Simulation summary

monoclinic Fe2Pd5Pt2 (C2/m, #12), magnetic ordering: ferromagnetic by r2SCAN -> net moment 1.0 μB/atom
rhombohedral Al4Co2Mn (R-3m, #166) by mBEEF -> net moment 0.5 μB/atom
Co2NiGe (P4/mmm) by HSE06 -> net moment 1.1 μB/atom
tetragonal AgCo (P4/mmm, #123) by LDA -> net moment 0.9 μB/atom
tetragonal AlMn3Ta2 (P4/mmm, #123) by rMS-RPBEl -> net moment 0.3 μB/atom
cubic CuMnZn6 (Fm-3m, #225) by WC (remark: not the ground state) -> net moment 0.3 μB/atom
trigonal Ag2CrFS2 (P-3m1, #164), uudd state by LDA+U -> net moment 0.0 μB/atom
monoclinic IrMn3RhSe8 (Cm, #8), under 2 GPa by HSE12s (remark: not the ground state) -> net moment 0.8 μB/atom
monoclinic C4H16Cl4FeN2 (P21/c, #14), under 1.5 GPa by HISS -> net moment 0.1 μB/atom
BeMn3Te4 (P-4m2), +2.25% uniaxial strain along [110] by EV93 -> net moment 0.0 μB/atom
monoclinic CuMnNaSe2 (Cm, #8), +1.6% biaxial strain parallel to (001) by r2SCAN -> net moment 0.0 μB/atom
orthorhombic Co3Pd (Pmmn, #59) by r2SCAN -> net moment 1.5 μB/atom
tetragonal FeNi (P42/mmc, #131), initial symmetry P42/mmc by LDA -> net moment 1.6 μB/atom; vs experiment: Fe0.5Ni0.5 (alloy, Fm-3m): saturation moment per atom = 1.65 μB (magnetisation)
monoclinic BiCl6Cr (C2, #5), moments aligned in the same direction by r2SCAN+rVV10 -> net moment 0.4 μB/atom
tetragonal Al2Ni5Pd (I4/mmm, #139) by PBEsol -> net moment 0.2 μB/atom
cubic Ga4Mn (Im-3m, #229), -1% biaxial strain parallel to (110) by r2SCAN (remark: not the ground state) -> net moment 0.2 μB/atom
tetragonal AgSe2Tm (P-421m, #113) by PBEsol -> net moment 0.5 μB/atom
CoNi2Pd (P4/mmm), -1% biaxial strain in the (001) plane by PBEsol -> net moment 0.8 μB/atom
FeMnO3 (P21/m) by HSE06 -> net moment 1.4 μB/atom
monoclinic Cu2S5Sr2U (C2/m, #12) by PBEsol -> net moment 0.2 μB/atom
MnCu4S5 (I-4), +2% biaxial strain in the (001) plane, other dimensions held by BEEF-vdW (remark: doubtful: the smearing may have much effect on the result) -> net moment 0.1 μB/atom
orthorhombic CoFe2Ga4Hf2Ir4Ni3 (Fmm2, #42) by r2SCAN -> net moment 0.5 μB/atom
AlB2-type B2Cr, +3% biaxial strain in (0001), no Poisson relaxation by LDA (VWN) -> net moment 0.2 μB/atom
monoclinic Co3Pd2Ru2 (C2/m, #12) by PBEsol -> net moment 0.7 μB/atom
orthorhombic AuCsMnTe2 (Cmme, #67), moments aligned in the same direction by HSE06 -> net moment 1.0 μB/atom
rhombohedral Fe3GaMg2 (R-3m, #166) by LDA -> net moment 0.8 μB/atom
trigonal CrCu2GaO4 (P-3m1, #164), moments aligned ↑↑↓ by HSE06 -> net moment 0.1 μB/atom
orthorhombic Fe2HfO (Cmmm, #65), moments aligned in the same direction by r2SCAN -> net moment 1.4 μB/atom
tetragonal Au5Ir4Ni (P4/mmm, #123) by r2SCAN -> net moment 0.5 μB/atom
triclinic Cl7FeS (P1, #1) by TPSSh -> net moment 0.6 μB/atom
rhombohedral GaO3Ti (R3c, #161) by HSE06 -> net moment 0.2 μB/atom
cubic BiPu4Sb3 (Pm-3m, #221) by PBEsol -> net moment 2.5 μB/atom